Computed values

## alpha-CsCrCl3, magnetic ordering: ferromagnetic
DFT-LDA results
magnetic moment: 0.8 μB per atom

## MnFe3Ni12 in P4/mmm
DFT (PBE) results
remark: doubtful: it includes the strain energy of another functional's geometry
ΔHf: -0.1 eV atom⁻¹

## NaLiNb2O6 in R3, P = 3 GPa
PBE0@PBE results
calculated Eg: 5.8 eV

## alpha-B in R-3m, -2.4% biaxial strain in the (10-10) plane, other dimensions held
r2SCAN meta-GGA results
remark: doubtful
electron effective mass m*: 1.60 m0
expt.: unstrained B (β-rhombohedral, R-3m): electron mass = 4.5 m_e

## GeSc2S2Te2 in R3m
rev-vdW-DF2 results
cell volume per atom: 26 Å3/atom

## t-HfO2, +0.5% (001) biaxial strain
DFT (PBEsol) results
cell volume per atom: 11 Å3/atom
expt.: unstrained HfO2 (P21/c): volume = 11.53 Å³/atom (diffraction)

## zinc-blende GaP in F-43m, +1.5% shear strain between [110] and [001]
DFT (PBEsol) results
remark: doubtful
electron effective mass m*: 0.32 m0
expt.: GaP (F-43m): electron mass = 0.25 m_e (n-type, cyclotron mass, B along [100], pulsed-field cyclotron resonance)

## Cr2Se3 in R-3, at the lattice parameters of Cr2S3
DFT-LDA results
minimum optical phonon frequency ω_min at the Γ point (imaginary modes negative): -86.73 cm⁻¹

## NiPS3 in C2/m, +3% biaxial strain in the (001) plane
vdW-DF-cx results
calculated Eg: 0.3 eV
expt.: unstrained NiPS3 (C2/m): band gap = 1.6 eV

## CdZnO2 in Pmc21
DFT (PBE) results
cell parameter a: 3.440 Å
unit-cell parameter b: 6.071 Å
unit cell dimension c: 5.579 Å
calculated density: 5.979 g cm⁻³
mean nearest-neighbor separation: 2.057 Å
min. Cd–1NN distance: 2.214 Å

## K3Sb2Cl9 in P321, +3% biaxial strain in the (0001) plane, other dimensions held
r2SCAN meta-GGA results
mean nearest-neighbor separation: 2.735 Å
min. K–1NN distance: 3.088 Å
maximum distance from K to its first-shell neighbors: 3.482 Å

## Ga2Al3As4P in R3m
SevenNet-0 (machine-learned potential) results
cell volume per atom: 23 Å3/atom